Calculations on HfSi2 (Immm) with PBEsol yield a V/N of 16 A^3/atom. Experiment gives HfSi2 (Cmcm) a volume of 16.23 Å³/atom (diffraction).